DFT (PBE) predicts that Fe7Co4Ni3 (P4/mmm) (+2% uniaxial strain along [001]) has a density of states within about 0.4 eV of the Fermi energy of 0.945 states/eV per atom, a spin polarization ratio near the Fermi energy of -60.48 %, a highest spin moment of any atom of 2.782 μ_B, an E_strained − E_unstrained of 0.581 meV/atom and a uniaxial stress σ (positive in tension) of 0.707 GPa.

HSE06@PBE predicts that alpha-LiFeO2-type lithium indate (-3.6% biaxial strain in the (001) plane, other dimensions held) has a computed direct band gap of 4.531 eV.

PET-OMat-S (machine-learned potential) predicts that orthorhombic Eu2CrMnBi4 (Imm2, No. 44) has a volume of 29.0 A^3/atom.

HSE06 hybrid DFT predicts that hexagonal ordered Hg0.5Zn0.5Se (P63mc, No. 186) has a computed direct band gap of 0.810 eV.

HSE06@PBE gives hexagonal boron nitride a computed band gap of 4.78 eV. In the lab, it shows a band gap of 6.5 eV (hexagonal, approximate value).

DFT (PBE) gives WMoO6 (P21) (+2% biaxial strain in the (001) plane, other dimensions held) an E_strained − E_unstrained of 3.745 meV/atom and a mean biaxial stress (tension positive) of 2.030 GPa.

HSE06@PBE predicts that a sheet of Bi4SSe2Te3 (remark: doubtful) has an EA of 4.66 eV.

DFT-LDA gives monoclinic Ge2BiIn3Te8 (Pm, No. 6) a density of states within about 0.4 eV of the Fermi energy of 0.573 states/eV per atom.

DFT (PBEsol) gives cubic BaSrNiWO6 (F-43m, No. 216) (-0.8% uniaxial strain along [001]) a highest spin moment of any atom of 1.577 μ_B, an E_strained − E_unstrained of 0.531 meV/atom and a uniaxial stress σ (positive in tension) of -1.518 GPa.

r2SCAN meta-GGA predicts that Au2ZnSiSe4 (I-4) has a formation energy per atom of -0.30 eV/atom.

HSE06@PBE gives La4Y2O9 (C2/m) a computed band gap of 5.60 eV.

DFT (PBEsol) predicts that orthorhombic NbTi3C4 (Pmmm, No. 47) (-2.4% biaxial strain in the (001) plane) has a distance from titanium to the furthest atom in its first coordination sphere of 2.176 Å and a strain along the (001) plane normal of 1.409 %.

PET-MAD-S 1.6 (machine-learned potential) predicts that trigonal Zn3Hg3Se2Te4 (P3m1, No. 156) has a formation energy per atom of -0.41 eV/atom.

RPBE predicts that rhombohedral Zn4Sn2SiGeO12 (R3, No. 146) has a computed band gap of 1.53 eV.

DFT-LDA predicts that LiNbO3 (C2/m) (-0.5% uniaxial strain along [010]) has a directionally averaged hole effective mass (harmonic mean) of 1.450 m_e.

DFT (PBE) predicts that cubic Y6PtNi12Au4 (Im-3m, No. 229) has a volume of 16.6 A^3/atom.

DFT (PBE) gives orthorhombic MnFe2Pt (Pmm2, No. 25) (+3% uniaxial strain along [010]) an a-axis lattice constant of 2.958 Å, a b-axis lattice constant of 4.290 Å, a c-axis length of 8.519 Å, a crystal density of 11.11 g/cm³, a mean nearest-neighbor separation of 2.561 Å and a shortest Fe–neighbor distance in the first coordination shell of 2.500 Å.

MACE-MPA-0 (machine-learned potential) gives orthorhombic BaSrZrTiO6 (Pmm2, No. 25) (+3% biaxial strain in the (001) plane) an E_strained − E_unstrained of 21.11 meV/atom and a mean biaxial stress (tension positive) of 7.704 GPa.

DFT-LDA predicts that orthorhombic LiFeNbO4 (Imma, No. 74) (-2.4% uniaxial strain along [100]) has a distance from lithium to the furthest atom in its first coordination sphere of 1.974 Å and an average lateral strain of 0.737 %.

PBEsol+U predicts that trigonal Cu2InGaO4 (P-3m1, No. 164) has a volume of 12.5 A^3/atom.

DFT (PBE) predicts that B2 ruthenium monoaluminide has a volume of 13.5 A^3/atom. As measured, RuAl (Pm-3m) has a volume of 13.39 Å³/atom (diffraction).

DFT (PBEsol) predicts that orthorhombic Cr3Si4As2 (C222, No. 21) (on the lattice of V3Si4As2) has a mean nearest-neighbor separation of 2.481 Å and a ⟨d⟩ from the Cr site to its 10 NNs of 2.606 Å.

DFT (PBEsol) predicts that rhombohedral TiTaCSi (R3m, No. 160) has a volume of 13.3 A^3/atom.

DFT (PBE) gives hexagonal TaWCB (P-6m2, No. 187) a density of states within about 0.2 eV of the Fermi energy of 0.430 states/eV per atom and an average v_F of 5.877 10⁵ m/s.

DFT (PBEsol) gives hexagonal ordered K0.5Li0.5Te (P63/mmc, No. 194) a volume of 34.0 A^3/atom.

PBE+D3(BJ) predicts that Ga4Se3S (P3m1) (-1% biaxial strain in the (0001) plane) has a directionally averaged hole effective mass (harmonic mean) of 0.281 m_e, an E_strained − E_unstrained of 1.976 meV/atom and a mean biaxial stress (tension positive) of -1.211 GPa.

PET-OMat-S (machine-learned potential) gives Re2MoO9 (P4/mmm) (+1.5% biaxial strain in the (110) plane) a volume of 14.0 A^3/atom.

GFN1-xTB (tight binding) predicts that SnSi2Ge3 (I-4m2) has a bulk modulus B of 73 GPa.

DFT-LDA gives cubic titanium monoarsenide (Fm-3m, No. 225) (on the lattice of ZrAs) a second-order elastic constant C44 of 40.39 GPa.

PET-OMat-S (machine-learned potential) predicts that Zn2STe (P3m1) has a minimum optical phonon frequency ω_min at the Γ point (imaginary modes negative) of 42.08 cm-1.

DFT (PBE) gives trigonal In2GaAl3N6 (P31m, No. 157) (+2.4% uniaxial strain along [0001]) a conduction-band effective mass of 0.16 m_e.

DFT (PBE) gives a sheet of V3GeSe8 (+4.8% biaxial strain in its plane) a mean nearest-neighbor separation of 2.539 Å, a vertical distance between the top and bottom atoms of 2.947 Å, a shortest Se–neighbor distance in the first coordination shell of 2.521 Å and a distance from selenium to the furthest atom in its first coordination sphere of 2.644 Å.